Calculations on a sheet of ordered InTe0.5Se0.5 (space group R3m, #160) (2-layer) with PBE+D3(BJ) yield a calculated smallest valence-to-conduction band gap at the same k-point of 0.908 eV.
With PBEsol, we obtain for V_Zn[0] in GaInO4Zn (space group R3m, #160) (28-atom supercell, elemental reference states) a ΔEf of 6.06 eV.
Calculations on CaGaN (space group P4/nmm, #129) with PET-MAD-S 1.6 (machine-learned potential) yield a volume of 15.9 Å^3/atom. Experimentally, CaGaN (P4/nmm) has a volume of 16.05 Å³/atom (diffraction).
With PET-OMat-S (machine-learned potential), we obtain for a neutral Sb vacancy in NiFeSb (space group R3m) (24-atom cell, from the pure elements) (remark: doubtful) a ΔEf of 2.74 eV.
Calculations on the (001) surface of ZrS (space group P4/nmm) (10.7 Å film) with PBEsol yield a WF of 3.41 eV.
With PET-OMat-S (machine-learned potential), we obtain for Cd_In in CInTi2 MAX phase (1/8 substitution) an energy of substitution of 0.48 eV.
With LDA, we obtain for the (100) surface plane of B2CoW2 (space group Immm, #71) (7.9-Å-thick slab) a N(E) within ~0.2 eV of EF of 0.637 states/eV per atom.
With PBE, we obtain for Mn_Ni (site 4 of 4) in Fe3Ni4Pd2Pt3 (space group Pmm2, #25) (Mn doping level: 12.5%) a N(E) within ~0.4 eV of EF of 0.987 states/eV per atom, a spin polarization near EF of -47.78 %, a total magnetization of the cell of 30.31 μB and a largest atomic spin magnetic moment of 3.483 μB.
Calculations on a neutral O interstitial in HfTiSi4 (space group P-1) (36-atom cell, from the pure elements) with r2SCAN (remark: doubtful: it includes the strain energy of another functional's geometry) yield a ΔEf of -0.87 eV.
With PBE, we obtain for the (010) surface plane of GeSi5W3 (space group Imm2, #44) (14.6-Å-thick slab) an average nearest-neighbor distance ⟨dNN⟩ of 2.592 Å, a slab thickness between the outermost nuclei of 13.09 Å and a separation of the closest pair of atoms of 2.530 Å.
With PBEsol, we obtain for V_Rh[0] in F3Rh (space group R-3c, #167) (32-atom supercell) a calculated widest DOS gap near the Fermi level EF of 0.348 eV and a calculated energy gap between occupied and unoccupied states of 0.015 eV.
Calculations on the (10-10) surface plane of AsSr (space group P-62m, #189) (7.1-Å-thick slab) with PBEsol yield an average nearest-neighbor distance ⟨dNN⟩ of 2.800 Å, a slab thickness between the outermost nuclei of 4.739 Å and a separation of the closest pair of atoms of 2.510 Å.
Calculations on V_In[0] in AlGa2InO6 (space group R3, #146) (40-atom supercell, elemental reference states) with MACE-MPA-0 (machine-learned potential) yield a ΔEf of 7.29 eV.
With SevenNet-0 (machine-learned potential), we obtain for Br substituting for Se (3-fold site) in Ir3Te4Se4 (space group P-1) (1 in 12) an energy of substitution of 0.20 eV.
Calculations on WMoTe4 (space group Pm) with PBE (remark: doubtful: it includes the strain energy of another functional's geometry) yield a heat of formation of -0.16 eV per atom.
With PBE, we obtain for the (001) surface plane of Mg2O3Zn (space group Immm, #71) (13.6-Å-thick slab) an ionization energy of 4.41 eV.